Calculations on Ti6Hf2CN3 [C2/m] (-1.5% uniaxial strain along [100]) with r2SCAN yield a calculated E_gap of 0.00 eV.
With r2SCAN, we obtain for Rb2PtS2 [Immm] a calculated E_gap of 1.44 eV.
In the lab, unstrained GaAs (zincblende, F-43m) shows a band gap of 1.42 eV (298 K). With PW91, we obtain for GaAs [P63mc] (on the lattice of GaP) a calculated E_gap of 1.04 eV.
Calculations on W2Mo2SeTe7 [Pm] with r2SCAN yield a calculated E_gap of 0.87 eV.
When W0.5Mo0.5Se2 (monolayer, P63/mmc) is measured, the optical gap is 1.63 eV (monolayer, 12 K, photoluminescence). Calculations on ordered W0.5Mo0.5Se2 [P-6m2] (+1.5% biaxial strain in the (0001) plane) with HSE06 yield a calculated E_gap of 1.20 eV.
Calculations on GeSSe [C2] with r2SCAN yield a calculated E_gap of 0.00 eV.
Calculations on CsCl-type LiAg [Pm-3m] (+2% uniaxial strain along [110]) with r2SCAN+D4 yield a calculated E_gap of 0.00 eV.
With PBE, we obtain for InAlSe2 [Cm] (+1% uniaxial strain along [100]) a calculated E_gap of 1.01 eV.